{"formula": "β-GaS", "sg": "P63/mmc", "case": "sheet, 2 layers", "xc": "PBE+D3(BJ)", "VBM depth below vacuum [eV]": 5.9, "experimental value": "GaS (P63/mmc): ionisation energy 6.5 eV (ultraviolet photoemission in ultrahigh vacuum)"}